DFT results

LiBeP (P-6m2); MS2; DOS within ~0.2 eV of EF: 0.061 states/eV per atom
CaMgPO4F (C2/c); r2SCAN meta-GGA; distance from magnesium to the closest atom in its first coordination shell: 1.878 Å; maximum first-shell Mg–neighbour separation r_max: 2.125 Å
Zn₂Ca₂SiGe (P6̄m2, hexagonal); DFT (PBEsol) (remark: without LO-TO splitting); maximum zone-center phonon frequency (no LO-TO splitting): 312 cm^-1
Hg₃PbS₄ (I4̄2m, tetragonal); MACE-MPA-0 (machine-learned potential); formation energy: -0.16 eV/atom
PbCl4 (I-42m), at 4.5 GPa; PBEsol+D3(BJ); average volume per atom: 23.5 Å³/atom; vs experiment: PbCl4 (C2/c) at ambient pressure: volume 30.40 Å³/atom (150 K, diffraction)
epsilon-InSe; PBEsol+D3 (remark: doubtful: it includes the strain energy of another functional's geometry); ΔE relative to R3m: 0.94 meV per atom
NiO2F2 (P-1), on the lattice of PdO2F2; r2SCAN+rVV10 (remark: without LO-TO splitting); maximum zone-center phonon frequency (no LO-TO splitting): 1420 cm^-1
Nb₂O₅ (Ama2, orthorhombic); HSE03; theoretical band-gap energy: 4.16 eV; vs experiment: Nb2O5 (U3O8 type): band gap 3.3 eV
Ta₂AgLiO₆ (R3, rhombohedral); r2SCAN meta-GGA (remark: without LO-TO splitting); maximum zone-center phonon frequency (no LO-TO splitting): 921 cm^-1
BiCaO₃ (R3, rhombohedral); DFT (PBEsol); average volume per atom: 14.7 Å³/atom
NbBiBa₂O₆ (C2/m, monoclinic), +0.8% strain applied along the [001] axis; GW (G0W0@r2SCAN); theoretical band-gap energy: 2.96 eV; vs experiment: NbBiBa2O6 (double perovskite, R-3): band gap 2.8 eV (film, 300 K, UV-vis-NIR absorption)
SnGeSi₄ (P3m1, trigonal), +0.8% strain applied along the [0001] axis; DFT (PBEsol) (remark: without LO-TO splitting); maximum zone-center phonon frequency (no LO-TO splitting): 474 cm^-1